At the GGA-PBE level, half-Heusler DyPtBi (-2.25% equibiaxial strain in (001)) (remark: doubtful: the cells may be in different spin or electronic states, so their differences needn't come from the stated change) shows an average DOS within approximately ±0.2 eV of the Fermi level of 2.080 states/eV per atom, a mean carrier speed at the Fermi energy of 0.761 10⁵ m/s, an electron spin polarization in an energy window around E$_{F}$ of -89.04 %, a maximum local spin moment of 4.649 μB and a strain energy of -22.90 meV/atom. According to GGA-PBE, rock-salt lanthanum mononitride has a bulk modulus B of 123 GPa. In experiments on LaN (Fm-3m), the bulk modulus is 135.5 GPa (powder, high-pressure XRD). At the GGA-PBE level, Ga$_{2}$PN (P$\bar{4}$m2, #115) (remark: without LO-TO splitting) shows an ω$_{max}$(Γ) of 475 cm^-1. According to r2SCAN+rVV10, manganese(IV) oxide (P4$_{2}$nm, #102) has a m$_{h}$* (harmonic average over directions) of 1.725 m_e and a maximum local spin moment of 2.694 μB. As measured, MnO2 (P42/mnm) has an ordered moment of 2.34 μB (for Mn).